DFT results

Experiment gives Ni (Fm-3m) a volume of 10.94 Å³/atom (diffraction). At the DFT (PBEsol) level, Ni (AFM, alternating (111) planes) shows a mean atomic volume of 10.3 Å^3/atom.

Experimentally, NiCl2 (R-3m) has a volume of 20.31 Å³/atom (diffraction). According to DFT-LDA, NiCl2 (Fm-3m, no. 225) has a mean atomic volume of 16.9 Å^3/atom.

According to PET-MAD-S 1.6 (machine-learned potential), GaSb has a mean atomic volume of 28.9 Å^3/atom.

At the PET-OMat-S+D3(BJ) (machine-learned potential) level, ordered Ta0.5Nb0.5Sb (Pc, no. 7) shows a mean atomic volume of 20.8 Å^3/atom.